Simulation summary

Task: estimate the AM05 result for LaTeF (P6₃/mmc).
Answer: ΔHf -2.75 eV per atom

Task: estimate the PBEsol result for scandium tungsten boride (ScWB₂) (Amm2).
Answer: electron-phonon resistivity at 300 K 14.8 μΩ-cm

Task: estimate the PBEsol result for scandium niobium vanadium silicide (Sc₂NbVSi₂) (P-4m2) (remark: doubtful).
Answer: magnetic moment per atom 0.06 μB/atom

Task: estimate the GAM result for GeSi₅N₈ (F-43m) ([111] axis strained uniaxially by +0.8%).
Answer: energy relative to the unstrained structure 0.977 meV per atom and uniaxial stress (tension positive) 5.233 GPa

Q: What does r²SCAN give for K₃MgCoBiO₆ (C2) (remark: without LO-TO splitting)?
A: The highest optical phonon frequency at Γ is 525 1/cm.

Task: estimate the HSE06 result for Sr₂Mn₂OTe₂F₂ (I4/mmm) ([110] axis strained uniaxially by -1%).
Answer: magnetic moment per atom 0.00 μB/atom

Task: estimate the r²SCAN result for titanium vanadium carbide (Ti₅VC₃) (P31m) (remark: without LO-TO splitting).
Answer: highest optical phonon frequency at Γ 661 1/cm

Task: estimate the MS2 result for ruthenium palladium silicide (Ru₅PdSi₄) (P4/mmm) (remark: doubtful: it includes the strain energy of another functional's geometry).
Answer: ΔHf -0.39 eV per atom

Task: estimate the PET-MAD-S 1.6+D3(BJ) (machine-learned potential) result for LaFClI (R3m) (biaxial ε∥ = -1.5%, (0001) plane) (remark: without LO-TO splitting).
Answer: highest optical phonon frequency at Γ 320 1/cm

Task: estimate the r²SCAN result for manganese indium gallium carbide (Mn₆InGaC₂) (Fm-3m) ([001] axis strained uniaxially by -1%) (remark: without LO-TO splitting).
Answer: highest optical phonon frequency at Γ 655 1/cm

Q: What does SevenNet-0 (machine-learned potential) give for yttrium zinc phosphide (YZnP) (P-6m2)?
A: The ΔHf is -0.80 eV per atom.

Task: estimate the PET-OMat-S (machine-learned potential) result for Ga₄NP₂As (R3m) (remark: without LO-TO splitting).
Answer: highest optical phonon frequency at Γ 552 1/cm

Q: What does r²SCAN give for In2AlSb3 (Imm2)?
A: The frequency of the lowest Γ-point optical mode (negative values denote imaginary frequencies) is 44.55 1/cm, the average κL at 300 K is 13.63 W/m-K and the Tr(κL)/3 at 300 K with zero isotopic mass variance is 13.72 W/m-K.

Task: estimate the LDA result for strontium silver indium germanide (SrAgIn₂Ge) (I4mm).
Answer: ΔHf -0.41 eV per atom

Q: What does LDA give for niobium antimonide (Nb₃Sb) (Pm-3n)?
A: The D(E) averaged from about 0.2 eV below to about 0.2 eV above EF is 0.573 states/eV per atom.

Q: What does r²SCAN give for barium calcium tantalum oxide (Ba₂CaTa₂O₈) (R-3m)?
A: The ρ is 6.155 g/cc, the average distance from each atom to its closest neighbor is 1.990 Å, the lattice parameter a is 6.023 Å, the average bond length from Ba to its 4 closest atoms is 2.630 Å and the average bond length from Ca to its 4 closest atoms is 2.580 Å.

Task: estimate the DD-PBE0 result for Ag₆AsPS₈ (Pm) ([100] axis strained uniaxially by -0.8%).
Answer: computed minimum direct band gap 1.778 eV

Q: What does r²SCAN+rVV10 give for the Co-Au-Cu compound CoAuCu (P3m1) (biaxial ε∥ = +1%, (11-20) plane)?
A: The magnetic moment per atom is 0.64 μB/atom.

Q: What does HSE06 give for calcium yttrium carbide (CaYC₄) (Cmmm) ([001] axis strained uniaxially by +2%)?
A: The frequency of the lowest Γ-point optical mode (negative values denote imaginary frequencies) is 98.05 1/cm.

Task: estimate the LDA result for MgZnO2 (P-4m2) (-3% biaxial strain in the (001) plane).
Answer: energy relative to the unstrained structure 6.518 meV per atom and avg. in-plane stress (+ = tension) -3.210 GPa

Q: What does MACE-MPA-0 (machine-learned potential) give for orthorhombic NiGe (Pnma) (remark: without LO-TO splitting)?
A: The highest optical phonon frequency at Γ is 251 1/cm.

Task: estimate the LDA result for Ti2AlC (R-3m).
Answer: D(E) averaged from about 0.2 eV below to about 0.2 eV above EF 0.365 states/eV per atom and avg. Fermi velocity vF 3.965 10⁵ m/s

Task: estimate the rVV10 result for MoO3-II (P21/m) (-0.75% uniaxial strain along [001]).
Answer: atomic volume 12.8 A^3/atom
As measured, unstrained MoO3 (Pnma) has a volume of 12.69 Å³/atom (diffraction).

Q: What does HSE06 give for lanthanum cobalt boride (LaCo₂B₂) (I4/mmm) (at p = 6 GPa)?
A: The D(E) averaged from about 0.2 eV below to about 0.2 eV above EF is 0.270 states/eV per atom.